[DFT (r2SCAN)] KCdPS4 [I-4] (remark: doubtful): hole mass (harmonic mean over directions) = 2.921 m_e
[TASK] MgHg4S4Te [I-4m2] (remark: doubtful): hole mass (harmonic mean over directions) = 0.193 m_e
[GFN1-xTB (tight binding)] 2H-tungsten(IV) selenide, +3.38% shear, axes [11-20] and [1-100]: hole mass (harmonic mean over directions) = 0.770 m_e, energy relative to the unstrained cell = 5.322 meV/atom, shear stress = 2.671 GPa [experimental value: WSe2 (monolayer, P63/mmc): hole mass 0.45 m_e (monolayer, temperature dependence of Shubnikov-de Haas oscillation amplitude)]
[vdW-DF2] BaAg2SnSe3Te [P1] (remark: doubtful: the gap is so narrow that the bands may be inverted): hole mass (harmonic mean over directions) = 0.393 m_e
[DFT-PBEsol] LaCr2AlO6 (lanthanum chromium aluminum oxide) [R3] (remark: not the ground state; doubtful): hole mass (harmonic mean over directions) = 3.369 m_e
[SOGGA11] CO2 [Cmce], at 0.5 GPa: hole mass (harmonic mean over directions) = 3.085 m_e
[optB88-vdW] Ag3NbSe2Te2 [Fmm2], on the lattice of K3NbSe2Te2: hole mass (harmonic mean over directions) = 1.016 m_e
[EV93] NbS2H [R3m]: hole mass (harmonic mean over directions) = 1.049 m_e
[DFT (LDA)] Sn2SeTe, free-standing 2D crystal: hole mass (harmonic mean over directions) = 0.086 m_e
[HISS] C4H7I2NS2 [Cc], at 5 gigapascals (remark: doubtful): hole mass (harmonic mean over directions) = 2.193 m_e
[rVV10] S2As2O9 [P21/c]: hole mass (harmonic mean over directions) = 2.380 m_e
[DFT (r2SCAN)] CsSnI2Br [Pmmm]: hole mass (harmonic mean over directions) = 0.311 m_e
[PBEsol+D3] cubic monocalcium silicate perovskite [Pm-3m], -4.5% [001] uniaxial strain: hole mass (harmonic mean over directions) = 0.862 m_e, energy relative to the unstrained cell = 20.89 meV/atom, uniaxial stress, positive in tension = -17.12 GPa
[r2SCAN-L] Li7TaO6 (lithium tantalum oxide) [R3], (10-10) in-plane biaxial strain of +1%, no out-of-plane cell relaxation: hole mass (harmonic mean over directions) = 1.287 m_e
[DFT-PBEsol] BaAl2Zr2O8 [P-3]: hole mass (harmonic mean over directions) = 4.364 m_e, shear modulus (Hill average) = 22.59 GPa, Young's modulus (Hill average) = 61.32 GPa, elastic constant C11 = 111.7 GPa, elastic constant C12 = 58.78 GPa
[DFT-PBEsol] Ta4Os2NiPdSn4 [I-4], (001) in-plane biaxial strain of +3%, no out-of-plane cell relaxation (remark: doubtful): hole mass (harmonic mean over directions) = 0.456 m_e
[DFT-PBEsol] InSbS3Se [P1] (remark: doubtful: it relaxed to a cell whose proportions differ from the given one's by over 8%): hole mass (harmonic mean over directions) = 0.438 m_e, shear modulus (Hill average) = 7.68 GPa, Young's modulus (Hill average) = 19.66 GPa, Poisson's ratio (Hill average) = 0.279, longitudinal speed of sound in a polycrystal = 2.477 km/s
[r2SCAN+D3(BJ)] C4H9NO2Se [P-1], at 1.5 GPa (remark: doubtful): hole mass (harmonic mean over directions) = 2.277 m_e
[mTASK] Mg8TiSi3O16 [Pm]: hole mass (harmonic mean over directions) = 2.248 m_e
[rVV10] C22H14N2O2S [C2/c], under biaxial strain of -0.8% in the (100) plane (remark: doubtful): hole mass (harmonic mean over directions) = 6.720 m_e
[hybrid DFT (HSE06)] mercury(II) selenide [P3_221], +0.8% [1-100] uniaxial strain (remark: doubtful: two programs disagree under PBEsol): hole mass (harmonic mean over directions) = 4.502 m_e [experimental value: unstrained HgSe (zinc blende, F-43m): hole mass 0.78 m_e (single value)]
[DFT (LDA)] C7H8Cl2O4 [C2] (remark: doubtful): hole mass (harmonic mean over directions) = 7.944 m_e
[optPBE-vdW] ilmenite-type magnesium metagermanate [R-3], -1.5% [1-100] uniaxial strain, lateral dimensions fixed (remark: doubtful): hole mass (harmonic mean over directions) = 1.716 m_e
[TASK] Sr4PbO5 [I4/mmm]: hole mass (harmonic mean over directions) = 0.352 m_e
[vdW-DF-C09] LiNbS2 (lithium niobium sulfide) [P-6m2]: hole mass (harmonic mean over directions) = 0.700 m_e, shear modulus (Hill average) = 31.40 GPa, Young's modulus (Hill average) = 84.09 GPa, elastic constant C11 = 190.0 GPa, elastic constant C12 = 47.00 GPa
[DFT (r2SCAN)] CaGa4O7 (calcium gallium oxide) [C2/c], +0.5% [010] uniaxial strain (remark: doubtful): hole mass (harmonic mean over directions) = 1.823 m_e
[N12-SX] C6H8B2O4 [P-1] (remark: doubtful): hole mass (harmonic mean over directions) = 1.612 m_e
[DFT (r2SCAN)] Al2AsSb [Aem2] (remark: doubtful): hole mass (harmonic mean over directions) = 0.364 m_e
[r2SCAN+D3(BJ)] Zn3InAlSe6 (zinc indium aluminum selenide) [R3], under biaxial strain of +3% in the (0001) plane: hole mass (harmonic mean over directions) = 0.521 m_e
[vdW-DF-cx] Cs2HfClBr5 [I4mm], same cell size and shape as Cs2TiClBr5 (remark: doubtful): hole mass (harmonic mean over directions) = 1.045 m_e
[DFT (LDA)] C2H4N2S2 [P2_1/c], at 2 gigapascals (remark: doubtful): hole mass (harmonic mean over directions) = 2.261 m_e
[DFT (r2SCAN)] LiLa2NbO6 [P21/c], +1% uniaxial strain along [001], other dimensions held (remark: doubtful): hole mass (harmonic mean over directions) = 2.615 m_e